{"compound": "CdY2Ag", "space_group": "P4/mmm", "method": "DFT (LDA)", "volume [Å3/atom]": 23.0}
{"compound": "InZr4Cu", "space_group": "P4/mmm", "method": "PET-OMat-S (machine-learned potential)", "volume [Å3/atom]": 21.2}
{"compound": "SnVS4", "space_group": "R3m", "method": "optB88-vdW", "volume [Å3/atom]": 20.2}
{"compound": "ordered Sc0.5Al0.5N", "space_group": "R-3m", "method": "DFT-PBEsol", "volume [Å3/atom]": 9.8}
{"compound": "Li2Pb2PSb", "space_group": "R3m", "method": "DFT-PBEsol", "volume [Å3/atom]": 26.5}
{"compound": "Ti2TaNbN4", "space_group": "P3m1", "method": "DFT-PBEsol", "volume [Å3/atom]": 12.4}
{"compound": "Na2TlInF6", "space_group": "R3", "method": "SevenNet-0 (machine-learned potential)", "volume [Å3/atom]": 17.0}
{"compound": "Ti3Pd5", "space_group": "P4/mmm", "system": "biaxial ε∥ = +3%, (001) plane", "method": "HISS", "volume [Å3/atom]": 15.7}
{"compound": "In3AlAs3Sb", "space_group": "R3m", "method": "PET-MAD-S 1.6 (machine-learned potential)", "volume [Å3/atom]": 28.5}
{"compound": "sodium selenide", "space_group": "Fdd2", "method": "PBEsol+D3", "volume [Å3/atom]": 23.6, "lab value": "Na2Se (Fm-3m): volume = 26.31 Å³/atom (diffraction)"}
{"compound": "Ag2SnCl6", "space_group": "R-3", "method": "r2SCAN+SOC", "volume [Å3/atom]": 25.8}
{"compound": "SrMgAl", "space_group": "P4/nmm", "method": "PET-OMAD-S (machine-learned potential)", "volume [Å3/atom]": 28.5}
{"compound": "Hg2Zn3S2Te3", "space_group": "Imm2", "system": "uniaxially strained by +1% along [100]", "method": "DFT-PBEsol", "volume [Å3/atom]": 26.7}
{"compound": "La2PtTe", "space_group": "R-3m", "method": "DFT-HSE06", "volume [Å3/atom]": 31.1}
{"compound": "YZrSb2", "space_group": "R-3m", "method": "DFT-HSE06", "volume [Å3/atom]": 26.7}
{"compound": "BiGaO3", "space_group": "Cm", "system": "+2% biaxial strain in the (001) plane", "method": "DFT-r2SCAN", "volume [Å3/atom]": 13.3}
{"compound": "InGa4Al3N8", "space_group": "R3m", "method": "DFT-r2SCAN", "volume [Å3/atom]": 11.5}
{"compound": "HgSe", "space_group": "R3m", "method": "DFT-PBEsol", "volume [Å3/atom]": 28.9, "lab value": "HgSe (F-43m): volume = 28.07 Å³/atom (diffraction)"}
{"compound": "RhCuAl4", "space_group": "P4/mcc", "method": "rev-vdW-DF2", "volume [Å3/atom]": 15.5}
{"compound": "IrAg3", "space_group": "Cmmm", "method": "DFT (LDA)", "volume [Å3/atom]": 15.4}
{"compound": "Ti3In", "space_group": "Fmmm", "method": "PET-OMAD-S (machine-learned potential)", "volume [Å3/atom]": 17.5}
{"compound": "Hg3In3As2PSe3", "space_group": "Cm", "system": "+4.5% biaxial strain in the (010) plane", "method": "HISS+SOC", "volume [Å3/atom]": 29.3}
{"compound": "chromium tetrafluoride", "space_group": "P2_1/c", "method": "r2SCAN+rVV10", "volume [Å3/atom]": 11.5, "lab value": "CrF4 (C2/c): volume = 12.42 Å³/atom (diffraction)"}
{"compound": "MgBi2O6", "space_group": "P4_2/mnm", "system": "uniaxially strained by +1% along [001]", "method": "DFT-PBEsol", "volume [Å3/atom]": 12.9}
{"compound": "Ni3C", "space_group": "R-3c", "method": "DFT (LDA)", "volume [Å3/atom]": 9.3}
{"compound": "BeHgZn2S4", "space_group": "R3m", "method": "DFT-r2SCAN", "volume [Å3/atom]": 19.7}
{"compound": "NaBeAs", "space_group": "P63/mmc", "method": "DFT (LDA)", "volume [Å3/atom]": 17.8, "lab value": "volume = 18.85 Å³/atom (diffraction)"}
{"compound": "epsilon-tricobalt nitride", "system": "uniaxially strained by +1.5% along [0001]", "method": "DFT-PBEsol", "volume [Å3/atom]": 9.3}
{"compound": "Sr4SSe3", "space_group": "P4/mmm", "method": "MS-PBEl", "volume [Å3/atom]": 31.0}
{"compound": "cadmium silicon phosphide", "space_group": "I-42d", "system": "P = 1 GPa", "method": "DFT-PBEsol", "volume [Å3/atom]": 20.7}
{"compound": "SnGe", "space_group": "Pmna", "system": "-1% uniaxial strain along [010]", "method": "r2SCAN+D3(BJ)", "volume [Å3/atom]": 28.1}
{"compound": "CaRu2P2", "space_group": "I4/mmm", "method": "PET-OMAD-S (machine-learned potential)", "volume [Å3/atom]": 15.6}